Simulation summary

Cs2CuCoF6 [Fm-3m] by DFT-PBE => density of states within about 0.2 eV of the Fermi level 1.109 states/eV per atom, spin polarisation near the Fermi level -51.00 %, largest spin moment on one atom 2.616 μB
W3Nb2 [I4/mmm] by DFT (r2SCAN) => lattice constant a 3.207 Å, lattice constant c 16.17 Å, density 14.72 g/cm³, mean distance to the nearest neighbour 2.771 Å
ZrSiC2 [P6_3mc] by DFT (r2SCAN) => hole mass (harmonic mean over directions) 0.279 m_e
platinum dioxide, 2D sheet by DFT-PBEsol (remark: doubtful: two programs disagree under PBEsol) => formation energy -0.5 eV/atom
Sc3Ga5BAl3N12 [P31m], under biaxial strain of -1% in the (10-10) plane by DFT-PBEsol => calculated band gap 2.3 eV
beta-germanium nitride, under biaxial strain of -1.2% in the (0001) plane by DFT-PBEsol => strain normal to the (0001) plane 0.625 %
HfTi3O8 [Cmmm], +1% biaxial strain in the (001) plane, other dimensions held by GLLB-SC => calculated smallest direct gap 4.081 eV
brucite-type H2NiO2, under biaxial strain of +0.75% in the (0001) plane by rev-vdW-DF2 (remark: without LO-TO splitting) => highest zone-center phonon 3593 cm-1 [experiment: unstrained H2NiO2 (P-3m1): highest zone-centre phonon 3639 cm⁻¹ (powder, 295 K, infrared absorption)]